Lattice constant c, by material and method

### SrPdSn3 (I4mm)
| source | value | notes |
|---|---|---|
| lab | 11.252 Å | X-ray powder diffraction |
| lab | 11.23 Å | diffraction |
| r²SCAN | 11.28 Å | calculated |

### BCl3 (P63/m)
| source | value | notes |
|---|---|---|
| lab | 6.55 Å | BCl3 type, 108 K |
| lab | 6.603 Å | BCl3 type, 90 K |
| HSE06+D3 | 6.827 Å | calculated |
| r²SCAN | 2.886 Å | calculated |

### ω-Zr
| source | value | notes |
|---|---|---|
| lab | 3.132 Å | synchrotron X-ray diffraction |
| lab | 3.109 Å | ω (hexagonal), metastable after pressure release |
| lab | 3.136 Å | ω |
| r²SCAN | 3.157 Å | calculated |
| LDA | 3.085 Å | calculated |
| GGA-PBE | 3.149 Å | calculated |
| GGA-PBEsol | 3.11 Å | calculated |

### Rb2ZrF6 (P-3m1)
| source | value | notes |
|---|---|---|
| lab | 4.82 Å | diffraction |
| LDA | 4.594 Å | calculated |
| GGA-PBE | 4.931 Å | calculated |
| r²SCAN | 4.768 Å | calculated |
| HSE | 4.875 Å | calculated |
| r2SCAN+D4 | 4.748 Å | calculated |
| PBE0 | 4.874 Å | calculated |
| r2SCAN0 | 4.746 Å | calculated |
| GGA-PBEsol | 4.778 Å | calculated |

### La5Ge3 (P63/mcm)
| source | value | notes |
|---|---|---|
| lab | 6.8 Å | hexagonal |
| lab | 6.893 Å | polycrystal, powder X-ray diffraction |
| lab | 6.795 Å | Mn5Si3 type, x-ray diffraction |
| lab | 6.878 Å | - |
| r²SCAN | 6.975 Å | calculated |
| optB86b-vdW | 6.82 Å | calculated |
| GGA-PBEsol | 6.756 Å | calculated |
| PBE0 | 6.985 Å | calculated |
| vdW-DF2 | 7.183 Å | calculated |
| BEEF-vdW | 6.938 Å | calculated |
| LDA | 6.625 Å | calculated |
| GGA-PBE | 6.938 Å | calculated |

### Be3Nb (R-3m)
| source | value | notes |
|---|---|---|
| lab | 21.05 Å | NbBe3 type |
| r²SCAN | 21 Å | calculated |

### KErO2 (R-3m)
| source | value | notes |
|---|---|---|
| lab | 18.58 Å | α-NaFeO2 type, X-ray powder diffraction |
| GGA-PBEsol | 18.38 Å | calculated |

### EuCd2As2 (P-3m1)
| source | value | notes |
|---|---|---|
| lab | 7.33 Å | trigonal CaAl2Si2-type, single crystal, 300 K, single-crystal x-ray diffraction |
| GGA-PBE | 7.253 Å | calculated |
| GGA-PBEsol | 7.078 Å | calculated |

### LuCo3 (R-3m)
| source | value | notes |
|---|---|---|
| lab | 24.101 Å | PuNi3 type, X-ray diffraction |
| PBE0 | 23.8 Å | calculated |
| optB88-vdW | 24.02 Å | calculated |
| r2SCANh | 23.49 Å | calculated |
| GGA-PBE | 24.05 Å | calculated |
| r²SCAN | 23.59 Å | calculated |
| LAK | 24.03 Å | calculated |
| HSE | 23.69 Å | calculated |
| LDA | 23.27 Å | calculated |

### LuCo3B2 (P6/mmm)
| source | value | notes |
|---|---|---|
| lab | 3.035 Å | 298 K |
| HSE | 2.977 Å | calculated |
| HSEsol | 2.889 Å | calculated |
| rVV10 | 3.031 Å | calculated |
| PBE0 | 2.932 Å | calculated |
| GGA-PBEsol | 2.98 Å | calculated |
| r2SCAN+D3 | 2.922 Å | calculated |
| LAK | 2.977 Å | calculated |
| LDA | 2.947 Å | calculated |

### GeAs (I4mm)
| source | value | notes |
|---|---|---|
| lab | 5.832 Å | tetragonal high-pressure phase (distorted NaCl), quenched, X-ray precession photographs |
| r²SCAN | 5.97 Å | calculated |
| GGA-PBE | 6.035 Å | calculated |

### hexagonal NbSi2
| source | value | notes |
|---|---|---|
| lab | 6.58 Å | C40 |
| lab | 6.576 Å | CrSi2 type (C40), X-ray diffraction |
| lab | 6.592 Å | CrSi2 type |
| lab | 6.6 Å | hexagonal |
| r²SCAN | 6.578 Å | calculated |
| GGA-PBE | 6.611 Å | calculated |
| GGA-PBEsol | 6.568 Å | calculated |

### HfGa2 (I41/amd)
| source | value | notes |
|---|---|---|
| lab | 25.438 Å | polycrystal, X-ray powder diffraction |
| lab | 25.446 Å | HfGa2 type |
| GGA-PBEsol | 25.21 Å | calculated |

### La2Pd2Pb (P4/mbm)
| source | value | notes |
|---|---|---|
| lab | 3.934 Å | diffraction |
| r²SCAN | 3.917 Å | calculated |
| GGA-PBEsol | 3.844 Å | calculated |

### BaMgPF (P4/nmm)
| source | value | notes |
|---|---|---|
| lab | 9.503 Å | LaOAgS-type (1111) tetragonal, 293 K, powder XRD |
| r2SCAN+rVV10 | 9.435 Å | calculated |
| r²SCAN | 9.518 Å | calculated |
| HSE | 9.54 Å | calculated |

### YbAuSb (P63mc)
| source | value | notes |
|---|---|---|
| lab | 7.729 Å | diffraction |
| lab | 7.995 Å | diffraction |
| lab | 7.765 Å | GaGeLi type |
| r²SCAN | 7.653 Å | calculated |